Calculated properties

1. monoclinic ordered Zn₀.₅Cd₀.₅At₂ in P2/m, #10: r²SCAN+D3(BJ) volume per atom 37.0 Å^3/atom
2. TiFePt2 in Fmmm: PBEsol volume per atom 14.0 Å^3/atom
3. tetragonal F₃Li₂Rb in I4/mmm, #139: r²SCAN+D3(BJ) volume per atom 11.9 Å^3/atom
4. hexagonal Te₂Ti in P6₃mc, #186, +3% (0001) biaxial strain: HSE06+D3(BJ) volume per atom 26.0 Å^3/atom; vs experiment: unstrained Te2Ti (P-3m1): volume 26.76 Å³/atom (diffraction)
5. FeB-type SiTi in Pnma, #62: PBEsol volume per atom 14.5 Å^3/atom
6. hexagonal Pt in P6₃/mmc, #194: r²SCAN+rVV10 volume per atom 15.2 Å^3/atom; vs experiment: Pt (Fm-3m): volume 15.09 Å³/atom (diffraction)
7. tetragonal N₃YZr₂ in I4/mmm, #139, +1% (001) biaxial strain: r²SCAN+SOC volume per atom 13.0 Å^3/atom
8. BeCdHgS3 in Cm: r²SCAN volume per atom 21.3 Å^3/atom
9. trigonal Nb₄W₅ in P-3m1, #164: PBEsol volume per atom 16.4 Å^3/atom
10. trigonal Br₃K₂Rb in P-3m1, #164: PBEsol volume per atom 36.8 Å^3/atom
11. tetragonal AuNi₅ in P4/mmm, #123: PBEsol volume per atom 11.6 Å^3/atom
12. orthorhombic AsIrTe in Pmn2₁, #31, -2% (100) biaxial strain: optB86b-vdW volume per atom 20.4 Å^3/atom
13. NaBO2 in Cmc21, +3% uniaxial strain along [010]: LDA (remark: doubtful: it relaxed to a cell whose proportions differ from the given one's by over 8%) volume per atom 11.7 Å^3/atom; vs experiment: unstrained NaBO2 (R-3c): volume 11.08 Å³/atom (diffraction)
14. KBrF6 in R-3: PBEsol volume per atom 15.5 Å^3/atom
15. tetragonal CoGe₂Ni₂Pt in P4mm, #99: r²SCAN volume per atom 12.8 Å^3/atom
16. rhombohedral CaO₆S₂ in R3, #146: HSE06+D3(BJ) volume per atom 16.6 Å^3/atom